Computed values

Crystal & Symmetry & Case & Functional & Remark & Result & measured \\
\hline
infinite-layer CuCaO2 & - & - & PBEsol & - & N(E) within ~0.2 eV of EF 0.175 states/eV per atom; average Fermi velocity 6.714 10⁵ m/s & - \\
NdRbTe2 & R-3m & cell parameters taken from KNdTe2 & PBEsol & - & N(E) within ~0.2 eV of EF 1.689 states/eV per atom; average Fermi velocity 0.528 10⁵ m/s; spin polarization near the Fermi level 99.90 %; largest on-site spin moment 2.974 μB & - \\
iron(II) sulfide & Fm-3m & - & PBE & not the ground state & N(E) within ~0.2 eV of EF 1.468 states/eV per atom; average Fermi velocity 2.877 10⁵ m/s; spin polarization near the Fermi level -68.49 %; largest on-site spin moment 3.300 μB & FeS (P-62c): ordered moment 3.21 μB (for Fe) \\
GeSi4C5 & R3m & 1.5 GPa & GFN1-xTB (tight binding) & - & N(E) within ~0.2 eV of EF 0.190 states/eV per atom & - \\
WAsBr & P-6m2 & at 3 GPa & optB88-vdW & - & N(E) within ~0.2 eV of EF 0.730 states/eV per atom & - \\
PtPdSi2 & P21/m & cell parameters taken from PdNiSi2 & optB88-vdW & - & N(E) within ~0.2 eV of EF 0.232 states/eV per atom & - \\
AlCuNi & I4mm & (100) in-plane biaxial strain of -1% & PBE & - & N(E) within ~0.2 eV of EF 0.471 states/eV per atom; average Fermi velocity 6.312 10⁵ m/s; E_strain -0.194 meV per atom; average in-plane stress (σxx + σyy)/2 (tensile > 0) 0.043 GPa & - \\
MgCdTe2 & P4/mmm & -1.5% uniaxial strain along [001] & r²SCAN & - & N(E) within ~0.2 eV of EF 0.160 states/eV per atom; average Fermi velocity 4.150 10⁵ m/s; E_strain 1.495 meV per atom; uniaxial stress (tension positive) -1.234 GPa & - \\
Sc2BiTiO6 & R32 & 2 GPa & PBE & doubtful & N(E) within ~0.2 eV of EF 0.277 states/eV per atom; spin polarization near the Fermi level 26.53 % & - \\
WNbS2Se2 & P-6m2 & - & rVV10 & - & N(E) within ~0.2 eV of EF 0.484 states/eV per atom & - \\
WTiO4 & Cmmm & - & PBEsol & - & N(E) within ~0.2 eV of EF 0.583 states/eV per atom & - \\
cobalt monosilicide & P63/mmc & - & r²SCAN & - & N(E) within ~0.2 eV of EF 0.800 states/eV per atom & - \\